Mg2CdTe3 [Cmc21]
functional: r2SCAN+D3(BJ)-ATM
cell volume per atom: 34 A^3/atom

Sr2Zn3Al4Si [P-4m2]
functional: r2SCAN+rVV10
remark: doubtful: it includes the strain energy of another functional's geometry
formation energy per atom: -0.3 eV per atom

Cu2Ga2SO3 [Cm], on the lattice of Cu2In2SO3
functional: optB86b-vdW
theoretical band gap: 0.3 eV

cubic ferroferric oxide, +3% uniaxial strain along [001]
functional: SevenNet-0 (machine-learned potential)
remark: without LO-TO splitting
highest Γ-point phonon frequency: 557 cm⁻¹
observed: unstrained Fe3O4 (cubic inverse spinel, Fd-3m): highest zone-centre phonon = 668 cm⁻¹ (single crystal, Raman spectroscopy)

LaCoBN [P4/nmm]
functional: PBEsol
density of states within about 0.2 eV of the Fermi energy: 0.279 states/eV per atom
shear modulus (VRH average): 79.40 GPa
Young's modulus (Voigt–Reuss–Hill average): 207.4 GPa
elastic tensor component C11: 265.0 GPa
elastic tensor component C12: 152.7 GPa
elastic tensor component C13: 119.2 GPa

Ni2PtMn [P4/mmm]
functional: SOGGA
cell volume per atom: 12 A^3/atom

Rh2AgZn3 [P4/mmm]
functional: MS2
density of states within about 0.2 eV of the Fermi energy: 0.240 states/eV per atom

HgPb3S3Se [Pmmm]
functional: PBEsol
cell volume per atom: 25 A^3/atom